Calculated properties

GGA-PBEsol predicts that Na2LiNi3O6 (space group #2) ((010) in-plane biaxial strain of -4.5%, no out-of-plane cell relaxation) has an average distance from each atom to its closest neighbor of 1.912 Å, a minimum first-shell coordination distance d_min of Na of 2.114 Å and a longest center-to-vertex distance in the Na coordination polyhedron of 2.260 Å.
MACE-MPA-0 (machine-learned potential) gives In2AlP2As (space group P3m1) (remark: without LO-TO splitting) an ω_max(Γ) of 411 cm⁻¹.
r2SCAN meta-GGA gives Ba2TiRuO6 (space group Fm-3m) (started as Fm-3m) a theoretical band-gap energy of 0.00 eV.
MACE-MPA-0 (machine-learned potential) predicts that V6PtPd (space group #200) has a lowest ω_opt(Γ) (< 0 if imaginary) of 84.42 cm⁻¹.
PET-OMat-S (machine-learned potential) gives cubic SrTiO3 (space group #221) (-0.5% strain applied along the [001] axis) (remark: without LO-TO splitting) an ω_max(Γ) of 517 cm⁻¹. In the lab, unstrained SrTiO3 (cubic perovskite, Pm-3m) shows a highest zone-centre phonon of 546 cm⁻¹ (earlier experimental reports).
GGA-PBE gives LiCuMn2O4 (space group #2) a ΔHf of -1.46 eV per atom.
MACE-MPA-0 (machine-learned potential) predicts that hcp Pd has an atomic volume of 15.6 Å³/atom. In the lab, Pd (Fm-3m) shows a volume of 14.75 Å³/atom (diffraction).
LAK predicts that MnCoNi2 (space group Pmm2) (-4.5% biaxial strain in the (001) plane) has a N(E) within ~0.4 eV of EF of 0.530 states/eV per atom, a spin polarization near EF of -42.89 % and a max. atomic spin moment ms of 3.485 Bohr magnetons.